PBEsol run on cubic CsPbBr3 in Pm-3m, -1.6% uniaxial strain along [111] finished: lattice parameter a = 5.874 Å, density = 4.753 g/cm3, mean nearest-neighbour distance = 3.174 Å, minimum first-shell coordination distance d_min of Pb = 2.937 Å, maximum first-shell bond length around lead = 2.937 Å, strain averaged over the two transverse directions = 0.663 %; vs experimental value: unstrained CsPbBr3 (orthorhombic, Pnma): density = 4.87 g/cm³ (300 K); unstrained CsPbBr3 (perovskite, Pm-3m): a = 5.874 Å (high-temperature form)
PBE run on LaZnSbO in P4/nmm finished: lattice parameter a = 4.246 Å, cell length c = 9.653 Å, density = 6.527 g/cm3, mean nearest-neighbour distance = 2.580 Å; vs experimental value: a = 4.226, c = 9.538 Å (powder, 293 K, X-ray diffraction)
r2SCAN run on Au2CdSiS4 in I-42m, at 4 GPa finished: lattice parameter a = 5.529 Å, cell length c = 10.90 Å, density = 6.603 g/cm3, mean nearest-neighbour distance = 2.257 Å, Cd-site bond length averaged over the 4 nearest neighbours = 2.529 Å
PBEsol run on Ta3Nb5N8 in Pm, at 8 GPa finished: lattice parameter a = 5.075 Å, length of lattice vector b = 5.489 Å, cell length c = 5.868 Å, density = 11.37 g/cm3, mean nearest-neighbour distance = 2.170 Å, minimum first-shell coordination distance d_min of N = 2.164 Å
r2SCAN run on zirconium titanium nitride (ZrTi4N5) in I4/m finished: lattice parameter a = 6.826 Å, cell length c = 4.337 Å, density = 5.797 g/cm3, mean nearest-neighbour distance = 2.099 Å, minimum first-shell coordination distance d_min of Ti = 2.081 Å, maximum first-shell bond length around titanium = 2.182 Å
PBEsol run on PdPtSTe in Pmm2 finished: lattice parameter a = 3.695 Å, length of lattice vector b = 3.705 Å, cell length c = 6.448 Å, density = 8.678 g/cm3, mean nearest-neighbour distance = 2.408 Å
PBE run on K2LiOs2O6 in R-3, -0.8% uniaxial strain along [0001] finished: lattice parameter a = 5.449 Å, cell length c = 18.26 Å, density = 5.959 g/cm3, mean nearest-neighbour distance = 2.162 Å, minimum first-shell coordination distance d_min of O = 2.002 Å, maximum first-shell bond length around oxygen = 2.009 Å
PBEsol run on lead zinc telluride (PbZnTe2) in R-3m finished: lattice parameter a = 4.236 Å, cell length c = 21.33 Å, density = 7.932 g/cm3, mean nearest-neighbour distance = 2.951 Å
rev-vdW-DF2 run on MoPI in P-6m2, at 2 GPa finished: lattice parameter a = 3.362 Å, cell length c = 12.26 Å, density = 7.027 g/cm3, mean nearest-neighbour distance = 2.612 Å, minimum first-shell coordination distance d_min of I = 2.791 Å, maximum first-shell bond length around iodine = 2.791 Å
PBE run on indium gallium phosphide (In3GaP4) in P-43m finished: lattice parameter a = 5.844 Å, density = 4.476 g/cm3, mean nearest-neighbour distance = 2.477 Å, minimum first-shell coordination distance d_min of P = 2.421 Å, maximum first-shell bond length around phosphorus = 2.569 Å
PBE run on GeC7 in P-43m finished: lattice parameter a = 3.870 Å, density = 4.491 g/cm3, mean nearest-neighbour distance = 1.656 Å, minimum first-shell coordination distance d_min of Ge = 1.825 Å, maximum first-shell bond length around germanium = 1.825 Å
r2SCAN run on Al3B5As8 in Cm, +2% biaxial strain in the (010) plane finished: lattice parameter a = 12.97 Å, length of lattice vector b = 3.545 Å, cell length c = 12.47 Å, density = 4.257 g/cm3, mean nearest-neighbour distance = 2.091 Å, minimum first-shell coordination distance d_min of Al = 2.193 Å
PBE run on yttrium cobalt silicide (Y3Co2Si2) in Pbcm finished: lattice parameter a = 5.548 Å, length of lattice vector b = 7.605 Å, cell length c = 12.56 Å
PBE run on La2FeNiGa4 in Amm2, +2.4% biaxial strain in the (001) plane finished: lattice parameter a = 4.381 Å, length of lattice vector b = 4.383 Å, cell length c = 17.49 Å, density = 6.638 g/cm3, mean nearest-neighbour distance = 2.666 Å, minimum first-shell coordination distance d_min of Ga = 2.413 Å
PBE run on W3GeSi5 in Imm2 finished: lattice parameter a = 3.249 Å, length of lattice vector b = 9.758 Å, cell length c = 7.931 Å, density = 10.10 g/cm3, mean nearest-neighbour distance = 2.604 Å
r2SCAN+rVV10 run on HfGeTi2O8 in Pmm2, -1% biaxial strain in the (001) plane finished: lattice parameter a = 3.065 Å, length of lattice vector b = 3.646 Å, density = 6.064 g/cm3, mean nearest-neighbour distance = 1.878 Å, minimum first-shell coordination distance d_min of Ti = 1.820 Å, maximum first-shell bond length around titanium = 1.943 Å
PBE run on L21 Ru2FeSi finished: lattice parameter a = 5.902 Å, density = 9.241 g/cm3, mean nearest-neighbour distance = 2.556 Å
PBE run on intermetallic Nb6V4Pt5 in P42/mnm finished: lattice parameter a = 9.757 Å, cell length c = 5.088 Å
PBE run on praseodymium iron cobalt boride (PrFeCo3B) in P6/mmm finished: lattice parameter a = 5.155 Å, cell length c = 6.807 Å
PBEsol run on molybdenum boride (MoB2) in P63/mmc, +4.5% biaxial strain in the (11-20) plane finished: lattice parameter a = 2.988 Å, cell length c = 8.043 Å, density = 6.500 g/cm3, mean nearest-neighbour distance = 1.984 Å, minimum first-shell coordination distance d_min of Mo = 2.334 Å, maximum first-shell bond length around molybdenum = 2.408 Å; vs experimental value: unstrained MoB2 (phase not stated): density = 7.78 g/cm³ (X-ray density)
PBEsol run on γ-TaNO, +1.6% uniaxial strain along [001] finished: lattice parameter a = 13.03 Å, length of lattice vector b = 3.856 Å, cell length c = 6.806 Å, density = 8.648 g/cm3, mean nearest-neighbour distance = 1.950 Å, minimum first-shell coordination distance d_min of N = 1.915 Å; vs experimental value: TaNO (C2/m): a = 12.931, b = 3.874, c = 6.698 Å (powder X-ray diffraction, on the paper's own axes)
PBEsol run on CuAu-type PtNi finished: lattice parameter a = 2.680 Å, cell length c = 3.546 Å, density = 16.54 g/cm3, mean nearest-neighbour distance = 2.595 Å, minimum first-shell coordination distance d_min of Ni = 2.595 Å, maximum first-shell bond length around nickel = 2.680 Å
PBEsol run on hafnium titanium nitride (HfTiN2) in P4/mmm, +1.5% biaxial strain in the (001) plane finished: lattice parameter a = 3.142 Å, cell length c = 4.332 Å, density = 9.875 g/cm3, mean nearest-neighbour distance = 2.166 Å, minimum first-shell coordination distance d_min of Ti = 2.166 Å, maximum first-shell bond length around titanium = 2.222 Å
PBE+U run on rubidium indium iron oxide (Rb2InFeO4) in P21/m finished: lattice parameter a = 6.015 Å, length of lattice vector b = 5.986 Å, cell length c = 8.307 Å, conventional unit-cell parameter β = 91.80 °
PBEsol run on tungsten molybdenum telluride (WMoTe4), nanosheet finished: lattice parameter a = 3.494 Å, length of lattice vector b = 6.052 Å, mean nearest-neighbour distance = 2.706 Å, thickness excluding van der Waals radii = 3.613 Å, minimum first-shell coordination distance d_min of W = 2.709 Å, maximum first-shell bond length around tungsten = 2.711 Å
PBE run on HfWO5 in Pm finished: lattice parameter a = 3.919 Å, length of lattice vector b = 3.821 Å, cell length c = 6.645 Å, density = 7.474 g/cm3, mean nearest-neighbour distance = 1.902 Å, conventional unit-cell parameter β = 99.06 °
PBE run on alpha′-Ag3In finished: lattice parameter a = 4.237 Å, density = 9.573 g/cm3, mean nearest-neighbour distance = 2.996 Å; vs experimental value: a = 4.144 Å (diffraction)
r2SCAN run on titanium tantalum carbide (TiTaC2) in P2/m, -1.5% uniaxial strain along [001] finished: lattice parameter a = 5.410 Å, length of lattice vector b = 3.128 Å, cell length c = 7.516 Å, density = 9.901 g/cm3, mean nearest-neighbour distance = 2.171 Å, minimum first-shell coordination distance d_min of Ti = 2.157 Å
PBE+U run on LuSbV2O8 in I-4m2 finished: lattice parameter a = 7.141 Å, cell length c = 6.361 Å
PBE run on bismuth iron oxide (BiFeO3) in R3m finished: lattice parameter a = 5.667 Å, cell length c = 7.172 Å, density = 7.813 g/cm3, mean nearest-neighbour distance = 1.982 Å; vs experimental value: BiFeO3 (R3c): density = 8.4 g/cm³
PBEsol run on intermetallic MnFeNi6 in P4/mmm, +0.5% biaxial strain in the (001) plane finished: lattice parameter a = 3.518 Å, cell length c = 6.969 Å, density = 8.915 g/cm3, mean nearest-neighbour distance = 2.464 Å, minimum first-shell coordination distance d_min of Mn = 2.487 Å, maximum first-shell bond length around manganese = 2.495 Å
PBEsol run on Ag5Cl3Br2 in Immm finished: lattice parameter a = 3.926 Å, length of lattice vector b = 5.560 Å, cell length c = 19.53 Å, density = 6.276 g/cm3, mean nearest-neighbour distance = 2.733 Å